DFT results

GGA-PBEsol run on ScPtCoIn [F-43m] finished: density of states within about 0.2 eV of the Fermi level = 0.344 states/eV per atom, mean Fermi velocity = 5.341 10⁵ m/s, spin polarisation near the Fermi level = 39.73 %, shear modulus (Hill average) = 60.21 GPa, Young's modulus (Hill average) = 159.3 GPa, elastic constant C11 = 195.7 GPa
GGA-PBEsol run on tetragonal Cs2ZnF5 [P4/mmm] finished: lowest optical phonon at the zone centre (negative if imaginary) = 53.48 cm⁻¹
PET-OMAD-S (machine-learned potential) run on orthorhombic Y2B3C [Imm2] finished: lowest optical phonon at the zone centre (negative if imaginary) = 176.9 cm⁻¹
GGA-PBEsol run on La4N2S3 [C2/c], +3% uniaxial strain along [010] (remark: without LO-TO splitting) finished: highest zone-center phonon frequency = 530 cm⁻¹
r²SCAN run on orthorhombic Ga5P4Sb [Imm2] (remark: without LO-TO splitting) finished: highest zone-center phonon frequency = 381 cm⁻¹
HISS run on monoclinic CuSeO3 [P2_1/m], with the lattice vectors of AgSeO3 finished: net magnetic moment = 0.20 μB per atom [measured: unstrained CuSeO3 (Pnma): saturation moment per atom = 0.16 μB (powder, SQUID magnetometry in 1 T)]
PET-OMat-S (machine-learned potential) run on cubic Rb3VO4 [P-43m] finished: bulk modulus = 30 GPa
N12 run on tetragonal YZrZn2 [P4/mmm] finished: density of states within about 0.4 eV of the Fermi level = 0.773 states/eV per atom
HLE17 run on MgSi2O5 [Cmcm], on the lattice of MgTi2O5 finished: computed smallest direct gap = 3.529 eV
HSE06+BSE run on cubic NO2 [Im-3], at 4 GPa finished: binding energy of the lowest direct exciton = 3.251 eV, energy of the lowest bright exciton = 3.354 eV
N12-SX run on tetragonal CsMgAs [P4/nmm] finished: computed band gap = 1.84 eV
GGA-PBEsol run on tetragonal TlNa2CuO2 [I4mm] (remark: without LO-TO splitting) finished: highest zone-center phonon frequency = 621 cm⁻¹
LDA run on Sr2SbBr [I41/amd] (remark: doubtful) finished: mean electron effective mass = 0.34 electron masses
MACE-MPA-0 (machine-learned potential) run on K2BaPtO4 [I-4m2] finished: lowest optical phonon at the zone centre (negative if imaginary) = 53.67 cm⁻¹
GGA-PBEsol run on LiBiH6 [P312] finished: formation energy = 0.44 eV per atom
GGA-PBEsol run on TiAgAl2 [P4mm] finished: formation energy = -0.13 eV per atom
r2SCAN+SOC run on BaRh3B2 [P6/mmm], -2% biaxial strain in the (0001) plane finished: volume = 13.7 Å³ per atom
r²SCAN run on tetragonal SrAl2Te4 [P4/nbm], (110) in-plane biaxial strain of -1% finished: lattice constant a = 8.365 Å, lattice constant c = 6.671 Å, density = 4.639 g/cm³, mean distance to the nearest neighbour = 2.752 Å, shortest distance from Sr to its first shell of neighbours = 3.503 Å, longest distance from Sr to its first shell of neighbours = 3.530 Å
r²SCAN run on orthorhombic Cs3RbBr4 [Cmmm], +3% strain along the [001] axis, no transverse cell relaxation finished: mean distance to the nearest neighbour = 3.590 Å, shortest distance from Cs to its first shell of neighbours = 3.613 Å, longest distance from Cs to its first shell of neighbours = 3.733 Å
PET-MAD-S 1.6 (machine-learned potential) run on rhombohedral Cs2AuH [R-3m] finished: shear modulus (Hill average) = 6.72 GPa, Young's modulus (Hill average) = 16.25 GPa, elastic constant C11 = 16.84 GPa, elastic constant C12 = 4.38 GPa, elastic constant C13 = 6.13 GPa, elastic constant C33 = 17.16 GPa
AM05 run on tetragonal TiPtAu [P4/nmm] finished: volume = 15.8 Å³ per atom
GGA-PBEsol run on ilmenite NiTiO3 [R-3] (remark: not the ground state) finished: computed band gap = 0.80 eV
N12-SX run on monoclinic ZnV2O6 [C2], +5.4% shear, axes [010] and [001] finished: computed band gap = 4.04 eV [measured: unstrained ZnV2O6 (C2/m): band gap = 2.09 eV (powder, diffuse reflectance)]
HLE17 run on epsilon-InSe [P-6m2] finished: computed smallest direct gap = 0.870 eV [measured: band gap = 1.31 eV (4 K, near-band-edge photoluminescence peak)]
optPBE-vdW run on InCuSe2 [R-3m] finished: lowest optical phonon at the zone centre (negative if imaginary) = 51.24 cm⁻¹
rVV10 run on tetragonal KPt2P2 [I4/mmm] finished: formation energy = -0.45 eV per atom
AM05 run on cubic Ca2AlNbO6 [Fm-3m] finished: mean electron effective mass = 0.79 electron masses
GGA-PBEsol run on tetragonal Cs2HgSiSe4 [I-4] finished: lowest optical phonon at the zone centre (negative if imaginary) = 22.76 cm⁻¹, mean electronic relative permittivity = 6.150, long-wavelength refractive index (mean over directions) = 2.480
r²SCAN run on monoclinic Y6Pt3AlGa2 [C2] finished: mean distance from Al to its 2 nearest neighbours = 2.650 Å, mean distance from Ga to its 2 nearest neighbours = 2.768 Å
PBEsol on HSE06 bands + spin-orbit coupling run on tetragonal LiCa2AsO [P4/mmm] finished: electron mobility at 300 K (mean over directions) = 145.5 cm²/(V s), electron mobility at 300 K (in the basal plane) = 123.0 cm²/(V s), electron mobility at 300 K (along c) = 190.6 cm²/(V s), hole mobility at 300 K (mean over directions) = 139.6 cm²/(V s), hole mobility at 300 K (in the basal plane) = 63.59 cm²/(V s), hole mobility at 300 K (along c) = 291.5 cm²/(V s)
GGA-PBEsol run on rhombohedral NaCaCdInBr6 [R3] finished: mean electron effective mass = 0.66 electron masses
HSE06 run on orthorhombic La3As2S [Immm] (remark: without LO-TO splitting) finished: highest zone-center phonon frequency = 219 cm⁻¹